DFT results

TaVC₂ (space group No. 164); LDA+SOC; volume 10.2 Å³/atom
T2-MgAl₂C₂ (space group No. 164); r²SCAN; hole mass (harmonic mean over directions) 0.611 m_e
B2 rhodium aluminide; DFT-LDA; bulk modulus 226 GPa
c-boron phosphide, under 3 GPa; GGA-PBEsol (remark: without LO-TO splitting); highest zone-center phonon frequency 824 cm-1; vs experimental value: BP (zinc blende, F-43m) at ambient pressure: highest zone-centre phonon = 794 cm⁻¹ (300 K, Raman scattering)
Ru₂RhPt (space group No. 99); PET-MAD-S 1.6 (machine-learned potential); elastic constant C44 153.5 GPa; Poisson's ratio (Hill average) 0.270; longitudinal speed of sound in a polycrystal 5.475 km/s; transverse speed of sound in a polycrystal 3.072 km/s; elastic Debye temperature 422.4 K
B3 zinc(II) oxide; GGA-PBEsol; mean lattice thermal conductivity at 300 K 51.31 W/(m K); mean lattice thermal conductivity at 300 K with a single isotope of each element 57.63 W/(m K); vs experimental value: ZnO (P63mc): thermal conductivity = 54 W/(m K) (300 K, handbook value)
YRh2 (space group Fd-3m); PET-MAD-S 1.6 (machine-learned potential); volume 17.7 Å³/atom; vs experimental value: volume = 17.56 Å³/atom (diffraction)
B2 YZn (space group Pm-3m); GGA-PBEsol; bulk modulus 67 GPa; vs experimental value: bulk modulus = 62 GPa